Simulation summary

Compound, Space group, Functional, Remark, Result
LaMg2TaN4, No. 121, "an estimate of Ce³⁺'s light (PBEsol ΔSCF and a learned potential's force constants, scaled to measurement)", -, "estimated E_em (Ce³⁺, 5d→4f) 2.62 eV"
RuTaO5, No. 10, r2SCAN, -, largest local moment 0.63 μ_B; magnetization 0.00 T; E(lowest non-FM order) − E(FM) -56 meV per magnetic atom
Zn4TiGe2SiN8, P21, r2SCAN, -, E_form -0.7 eV atom⁻¹
Li2PbS2, P-3m1, r2SCAN, -, atomic volume 20 A^3/atom
(100)-oriented BaTaO3 surface, No. 221, r2SCAN, "on (100), with the saddle 0.21 eV below the gas", ΔE‡_diss from H2(g) (r²SCAN) 0 eV
LaSCl, No. 14, HSE06, -, theoretical electronic band gap 3.9 eV
(10-6)-oriented Cd7Sb2Te4 surface, No. 15, r²SCAN+rVV10, perhaps lowered by a distortion, γ_surf 0.4 J/m^2
(011)-oriented Ir2GeSb surface, No. 11, r2SCAN, -, WF 4.8 eV